Calculated properties

WSe2 [Pa-3] was studied in DFT (r2SCAN), where its density of states within about 0.4 eV of the Fermi level equals 1.123 states/eV per atom.

10H-SiC [#156] was studied in DFT (r2SCAN), where its volume equals 10.3 Å³/atom. In the lab, it shows a volume of 10.34 Å³/atom (diffraction).

Within DFT (PBE), CrW7 [#12] is found to have a density of 17.78 g/cm³, a mean distance to the nearest neighbour of 2.717 Å, a lattice constant a of 5.458 Å, a lattice constant b of 8.899 Å, a lattice constant c of 5.465 Å and a β of the conventional cell of 109.6 °.

ordered Ge0.4Si0.6 [#12] ((001)-plane biaxial strain: -2%) was studied in PET-MAD-S 1.6 (machine-learned potential), where its volume equals 20.6 Å³/atom.

Within DFT (PBEsol), ordered AlP0.5As0.5 [#160] ((0001)-plane biaxial strain: +3%) is found to have a lowest optical phonon at the zone centre (negative if imaginary) of 87.83 cm⁻¹ and a mean electronic relative permittivity of 9.175.

Pt2Co3Mn3 [#99] ((001)-plane biaxial strain: -1%) was studied in MACE-MPA-0 (machine-learned potential) (remark: not the ground state), where its volume equals 13.0 Å³/atom.

Within PET-OMAD-S (machine-learned potential), ZnSnN2 [P-4m2] is found to have a volume of 13.4 Å³/atom.

Within DFT (PBE), CuBiTe2 [R3m] is found to have a formation energy of 0.00 eV/atom. Experimentally, CuBiTe2 (phase not stated) has a formation enthalpy of -61.3 kJ/mol (298 K, EMF).

Within DFT (PBE), ordered Zr0.125Ti0.875Si [#38] ((100) plane strained biaxially by -2.4%, remaining dimensions unchanged) is found to have a density of states within about 0.4 eV of the Fermi level of 0.562 states/eV per atom.

Within GW (G0W0 from PBE), B1 KF (under 10 GPa pressure) is found to have a calculated band gap of 10.89 eV. Experimentally, KF (rocksalt, Fm-3m) at ambient pressure has a band gap of 10.7 eV.

Within PET-MAD-S 1.6 (machine-learned potential), a sheet of GeC (-0.8% uniaxial strain along a shortest lattice vector) is found to have an energy relative to the unstrained cell of 1.176 meV/atom and a uniaxial stress, positive in tension of -1.117 N/m.

Within PET-MAD-S 1.6 (machine-learned potential), HfN [#194] is found to have a formation energy of -1.90 eV/atom. Measurements on HfN (Fm-3m) find a formation enthalpy of -369.3 kJ/mol (298 K).

Re2Mg2O7 [#227] was studied in DFT (PBEsol) (remark: doubtful), where its largest spin moment on one atom equals 1.187 μB.

GeSi4 [C2/m] was studied in HSE06@PBE, where its calculated smallest direct gap equals 1.508 eV.

SnSrLi2S4 [#121] (under 3 GPa pressure) was studied in GW (G0W0 from PBEsol), where its calculated band gap equals 3.92 eV. Measurements on SnSrLi2S4 (tetragonal, I-42m) at ambient pressure find a band gap of 3.1 eV.

GdAu4B [P6/mmm] was studied in PBE+U, where its net magnetic moment equals 1.26 μB/atom.

Pd6GeSi2 [P-6] (at 9 GPa) was studied in SCAN, where its density of states within about 0.2 eV of the Fermi level equals 0.209 states/eV per atom.

MoW2S3Se3 [#8] ((001) plane strained biaxially by +1.6%, remaining dimensions unchanged) was studied in mBJ, where its calculated smallest direct gap equals 1.534 eV.

Within DFT (PBEsol), Cu2MnLa [#123] (remark: not the ground state) is found to have a density of 7.831 g/cm³, a mean distance to the nearest neighbour of 2.686 Å, a lattice constant a of 3.135 Å, a lattice constant c of 6.924 Å and a mean distance from the Cu site to its 13 nearest neighbours of 2.905 Å.

Within DFT (PBEsol), FeSrCO2 [#123] (ε_[001] = -3%, uniaxial) is found to have a calculated band gap of 0.00 eV.

Al5Nb [#167] was studied in DFT-LDA, where its density of states within about 0.4 eV of the Fermi level equals 0.294 states/eV per atom.

Within revPBE, SnPb2S2Se [#156] is found to have a formation energy of -0.47 eV/atom.

bct Sn [#139] (initial space group I4/mmm) was studied in WC (remark: doubtful), where its mean Fermi velocity equals 14.79 10⁵ m/s.

MgGeN2 [#156] was studied in DFT-LDA, where its volume equals 11.7 Å³/atom.

Within DFT (r2SCAN), Ca4SbBiO [I4mm] is found to have a hole mass (harmonic mean over directions) of 0.259 m_e, a shear modulus (Hill average) of 33.33 GPa, a Young's modulus (Hill average) of 80.87 GPa, an elastic constant C11 of 105.7 GPa and an elastic constant C12 of 25.82 GPa.

NiCu4 [C2/m] (+3% biaxial strain in the (001) plane) was studied in EAM (force field), where its energy relative to the unstrained cell equals 9.776 meV/atom and its mean in-plane stress, positive in tension equals 3.927 GPa.

LuLaO3 [#156] was studied in DFT-LDA (remark: doubtful: it includes the strain energy of another functional's geometry), where its formation energy equals -3.72 eV/atom.

Al4Co6TiTa [#25] was studied in PET-OMat-S (machine-learned potential), where its volume equals 12.5 Å³/atom.

Within DFT (PBEsol), ordered HfGe0.5Si0.5O4 [#119] (with the lattice vectors of Hf2SnSiO8) (remark: doubtful) is found to have a calculated smallest direct gap of 4.152 eV.

MoTiN2 [#25] was studied in SevenNet-l3i5 (machine-learned potential), where its lowest optical phonon at the zone centre (negative if imaginary) equals 109.8 cm⁻¹.

Within DFT (PBEsol), CrCuS2 [#160] ((0001) plane strained biaxially by +3%, remaining dimensions unchanged) is found to have a net magnetic moment of 0.75 μB/atom.

PbSi3C4 [#38] was studied in GLLB-SC, where its mean electron effective mass equals 0.32 m_e.